[DFT (LDA)] Fe9Pt2Pd (P4/mmm): heat of formation = 0.0 eV atom⁻¹
[DFT-PBE] cubic HfMo4Zr (F-43m, cubic) (remark: doubtful: it includes the strain energy of another functional's geometry): heat of formation = -0.1 eV atom⁻¹
[DFT (LDA)] rhombohedral GaN5Sc4 (R-3m, rhombohedral): heat of formation = -1.9 eV atom⁻¹
[DFT-PBEsol] BaSrSnZrO6 (Pmmm): heat of formation = -2.8 eV atom⁻¹
[PBE+D3(BJ)] Au2CuClBr2 (P3m1): heat of formation = 0.0 eV atom⁻¹
[PET-OMat-S (machine-learned potential)] monoclinic B2Co2FeNi (Cm, monoclinic): heat of formation = -0.3 eV atom⁻¹
[DFT-PBE] tetragonal Co2LuP2 (I4/mmm, tetragonal): heat of formation = -1.0 eV atom⁻¹
[PET-MAD-S 1.6 (machine-learned potential)] CsPbSnI5 (Fmmm): heat of formation = -1.1 eV atom⁻¹
[DFT (r2SCAN)] hexagonal Ni3Sb (P63/mmc, hexagonal): heat of formation = -0.1 eV atom⁻¹; vs measured: Ni3Sb (δ, Pmmn): formation enthalpy = -75.3 kJ/mol
[DFT (r2SCAN)] trigonal Al2N3Y (P-3m1, trigonal): heat of formation = -1.4 eV atom⁻¹
[DFT (LDA)] hexagonal MoTe4W (P-6m2, hexagonal) (remark: doubtful: it includes the strain energy of another functional's geometry): heat of formation = -0.2 eV atom⁻¹
[DFT-PBE] orthorhombic Co2MnNi4Pt (Pmm2, orthorhombic) (remark: doubtful: it includes the strain energy of another functional's geometry): heat of formation = 0.0 eV atom⁻¹
[DFT-PBEsol] BiFeO3 (R3m) (remark: doubtful: it includes the strain energy of another functional's geometry): heat of formation = -1.2 eV atom⁻¹
[DFT-PBE] tetragonal B12GePb (P4/mmm, tetragonal): heat of formation = 0.2 eV atom⁻¹
[DFT (r2SCAN)] rhombohedral AuO2V (R-3m, rhombohedral) (remark: doubtful: it includes the strain energy of another functional's geometry): heat of formation = -1.7 eV atom⁻¹
[DFT-PBE] CdMnSeTe (R3m), spins ferromagnetic: heat of formation = -0.4 eV atom⁻¹
[DFT-PBE] hexagonal AgFe6P4 (P-6m2, hexagonal): heat of formation = -0.4 eV atom⁻¹
[DFT (LDA)] hexagonal CuPSr (P63/mmc, hexagonal): heat of formation = -0.9 eV atom⁻¹
[PBE+U] monoclinic F8FeTl2 (P21/c, monoclinic): heat of formation = -2.2 eV atom⁻¹
[vdW-DF-cx] trigonal HfSSe3V (P3m1, trigonal), moments aligned ferromagnetically (remark: doubtful: it includes the strain energy of another functional's geometry): heat of formation = -1.1 eV atom⁻¹
[PET-OMat-S (machine-learned potential)] tetragonal HfSb2Se2Sr (P4mm, tetragonal): heat of formation = -0.9 eV atom⁻¹
[LAK] L11 CoPt (R-3m) (remark: doubtful: it includes the strain energy of another functional's geometry): heat of formation = -0.1 eV atom⁻¹; vs measured: CoPt (P4/mmm): formation enthalpy = -25 kJ/mol (thermochemical compilation)
[DFT (LDA)] orthorhombic BaO6SrTiZr (Pmmm, orthorhombic): heat of formation = -3.6 eV atom⁻¹
[DFT-PBE] kyanite (Al2O5Si) (P-1, triclinic): heat of formation = -2.8 eV atom⁻¹; vs measured: formation enthalpy = -2593.1 kJ/mol (kyanite, 298 K)
[SCAN] hexagonal NTa (P63mc, hexagonal) (remark: doubtful: it includes the strain energy of another functional's geometry): heat of formation = -0.9 eV atom⁻¹; vs measured: NTa (hexagonal): formation enthalpy = -251 kJ/mol (298 K)
[PET-MAD-S 1.6 (machine-learned potential)] hexagonal Al3C3In (P-6m2, hexagonal): heat of formation = 0.2 eV atom⁻¹
[DFT-PBE] rhombohedral In6O12Te (R-3, rhombohedral) (remark: doubtful: it includes the strain energy of another functional's geometry): heat of formation = -1.3 eV atom⁻¹
[DFT-PBE] HfSiC2 (P3m1) (remark: doubtful: it includes the strain energy of another functional's geometry): heat of formation = -0.1 eV atom⁻¹
[DFT-PBE] orthorhombic HfO6Sr2Ti (Amm2, orthorhombic) (remark: doubtful: it includes the strain energy of another functional's geometry): heat of formation = -3.2 eV atom⁻¹
[DFT (LDA)] TaWS2Se2 (C2/m) (remark: doubtful: it includes the strain energy of another functional's geometry): heat of formation = -0.8 eV atom⁻¹
[DFT-PBEsol] tetragonal NbO4Sc (P-4m2, tetragonal): heat of formation = -3.1 eV atom⁻¹
[DFT (r2SCAN)] CdGeO3 ilmenite (R-3, rhombohedral): heat of formation = -1.7 eV atom⁻¹